{"compound": "Ca₄AsSbO", "space_group": "I4mm, #107", "method": "HSE12s", "computed E_gap [eV]": 1.83}
{"compound": "Al₆As₅N", "space_group": "P31m, #157", "method": "DFT (LDA)", "computed E_gap [eV]": 0.77}
{"compound": "TiAl₂", "space_group": "P6₂22, #180", "method": "hybrid DFT (HSE06)", "average volume per atom [Å3/atom]": 16.7, "measured": "TiAl2 (Cmmm): volume = 16.09 Å³/atom (diffraction)"}
{"compound": "Cs₄CdHgBr₂", "space_group": "Amm2, #38", "method": "BEEF-vdW", "E_form [eV per atom]": -1.06}
{"compound": "CdGa₂Se₄", "space_group": "P4̄2m, #111", "method": "r2SCAN+D3(BJ)", "computed lowest direct band-gap energy E_dir [eV]": 1.522, "measured": "CdGa2Se4 (I-4): smallest direct gap = 2.43 eV (optical absorption)"}
{"compound": "KNaBaSn", "space_group": "F4̄3m, #216", "method": "DFT (PBEsol)", "remark": "without LO-TO splitting", "top zone-centre optical mode [1/cm]": 136}
{"compound": "LuScTi₄Co₆", "space_group": "I4/mmm, #139", "system": "pressure: 7.5 GPa", "method": "rVV10", "magnetic moment [Bohr magnetons per atom]": 0.31}
{"compound": "In₄As₃Bi", "space_group": "P4̄3m, #215", "method": "hybrid DFT (HSE06)", "average volume per atom [Å3/atom]": 30.7}
{"compound": "NbPd₂", "space_group": "Immm, #71", "system": "pressure: 6 GPa", "method": "hybrid DFT (HSE06)", "average volume per atom [Å3/atom]": 15.0}
{"compound": "ordered Ba₀.₈Ca₀.₂Te", "space_group": "I4/mmm, #139", "method": "hybrid DFT (HSE06)", "density [g/cm3]": 4.890, "⟨dNN⟩ [Å]": 3.377, "unit-cell edge length a [Å]": 4.914, "lattice constant c [Å]": 34.52, "average distance from the Ba site to its 6 nearest neighbors [Å]": 3.484}
{"compound": "ScGe₂", "space_group": "Cmcm, #63", "system": "uniaxial strain ε = +2.4% along [001]", "method": "DFT (PBEsol)", "lowest Γ-point phonon frequency excluding acoustic modes (imaginary reported as negative) [1/cm]": 84.85}
{"compound": "Sr₂ZnAl", "space_group": "R3m, #160", "method": "PET-OMat-S (machine-learned potential)", "E_form [eV per atom]": -0.18}